BaHfO2 in No. 160, (11-20) slab, slab thickness = 5.6 Å; PBE; mean distance to the nearest neighbour: 2.084 Å; distance between the film's outermost nuclei: 5.374 Å; shortest distance between two atoms: 1.885 Å
MoSi2-type Hf2Cu in I4/mmm, neutral Hf-on-Cu antisite, under -1% of biaxial strain in the (001) plane, 27-atom cell, Cu-rich; PET-OMat-S (machine-learned potential); formation energy: 2.38 eV
GeSiO4 in No. 14, (001) slab, slab thickness = 9.3 Å; PBEsol; surface energy: 1.81 J/m2
GeSi2C2Sn in No. 8, (010) slab, slab thickness = 3.4 Å; vdW-DF-C09; calculated smallest direct gap: 1.461 eV
GaAlN2 in Pmc21; PBE0@PBE; calculated smallest direct gap: 5.002 eV
Ga2Al3P4As in No. 160, (11-20) slab, slab thickness = 7.9 Å; PBE; surface energy: 0.77 J/m2
ScInAlN3 in No. 156, neutral Al-site vacancy (V(Al)), 24-atom simulation cell; r2SCAN (remark: doubtful: the moment doesn't fit the electron count, so bands are partly filled on this k-mesh); net spin moment of the cell: 2.416 μB; largest spin moment on one atom: 0.399 μB
rutile germanium oxide in No. 136, (001) slab, slab thickness = 8.7 Å; PBEsol; ionization energy: 6.88 eV
CdZnO2 in No. 156, N substitutional on O (N(O)) (next to 3 Cd and 1 Zn), doped with 25% nitrogen, biaxially strained by -2.4% in the ordered crystal's own (0001) plane; HSE06 (remark: doubtful); net spin moment of the cell: 0.997 μB; largest spin moment on one atom: 0.699 μB
Ga2BSbP2 in No. 1; r2SCAN; hole mass (harmonic mean over directions): 0.187 m_e
Ti3NbCN3 in Cm, (010) surface, 4.5 Å film; PBEsol; mean distance to the nearest neighbour: 2.058 Å; distance between the film's outermost nuclei: 3.135 Å; shortest distance between two atoms: 1.997 Å
Zn3CdSe4 in No. 121; r2SCAN+D4; volume: 23.3 Å³/atom
tetragonal tin(II) oxide, In substitutional on Sn (In(Sn)), substituted fraction x = 1/16; PBE+D3(BJ); substitution energy: 0.46 eV
InGa4AsP4 in No. 82; PET-OMat-S+D3(BJ) (machine-learned potential); transverse speed of sound in a polycrystal: 3.053 km/s; elastic Debye temperature: 362.4 K
Ag in R-3m, (0001) surface, 7.0 Å film; SCC-DFTB (tight binding); surface energy: 1.11 J/m2; vs measured: Ag (Fm-3m): mean surface energy = 1.1 J/m² (solid-vapour, at the melting point)
CdZn4S5 in No. 160, (11-20) slab, slab thickness = 3.8 Å; PBEsol; mean distance to the nearest neighbour: 2.260 Å; distance between the film's outermost nuclei: 2.633 Å; shortest distance between two atoms: 2.235 Å
Ta2WMo2 in No. 8; PET-OMat-S (machine-learned potential); volume: 16.7 Å³/atom
LaGa2, (10-11)-oriented film, around 9 angstroms thick, outermost gallium swapped out for silver; PBE; work function: 3.44 eV
Hf3ZrS8 in No. 10, 2D form, 1 layer thick; HSE06@PBE; electron affinity: 4.82 eV
Ti2SnGeO8 in No. 71, (010) slab, slab thickness = 9.8 Å; PBE; ionization energy: 7.44 eV
SrCu2Sb2 in P4/nmm, (100) surface, 9.0 Å film; PBEsol+D3(BJ); work function: 4.07 eV
GaAlInP3 in No. 156, (11-20) slab, slab thickness = 5.9 Å; r2SCAN+D3(BJ)-ATM; ionization energy: 5.68 eV
rhombohedral barium titanium oxide; PBE; lattice constant a: 5.740 Å; lattice constant c: 7.087 Å; vs measured: a = 5.654, c = 6.954 Å (diffraction)
MnCo in No. 221, Cu substitutional on Co (Cu(Co)), substituted fraction x = 1/16; r2SCAN; lattice constant a: 2.856 Å; mean distance from the doped site to its 8 nearest neighbours: 2.524 Å; change in volume per atom: 1.425 %
TiCoNi2Al2 in No. 38, (010) slab, slab thickness = 4.1 Å; EAM (force field); surface energy: 1.32 J/m2
HfTiN2 in No. 123, (110) slab, slab thickness = 8.8 Å; PBE; density of states within about 0.2 eV of the Fermi level: 0.513 states/eV per atom
La2MgIn9 in P-3m1, neutral Mg interstitial, 36-atom cell, from the pure elements; PBE; formation energy: 0.39 eV
Ti2N2O in No. 36, (010) slab, slab thickness = 9.0 Å; PBEsol; ionization energy: 4.72 eV
In2PSb in No. 160, (11-20) slab, slab thickness = 8.8 Å; PBEsol; ionization energy: 4.86 eV
Co2PdNi in No. 47, (110) slab, slab thickness = 6.2 Å; PBE; density of states within about 0.2 eV of the Fermi level: 1.164 states/eV per atom; spin polarisation near the Fermi level: -74.21 %; largest spin moment on one atom: 1.867 μB
HfGe2Si3N8 in No. 8; PBEsol; density: 6.336 g/cm³; mean distance to the nearest neighbour: 1.870 Å; lattice constant a: 9.957 Å; lattice constant b: 5.775 Å; lattice constant c: 5.789 Å; β of the conventional cell: 125.0 °
In2GaN3 in No. 119, (100) slab, slab thickness = 6.9 Å; HSEsol; ionization energy: 6.08 eV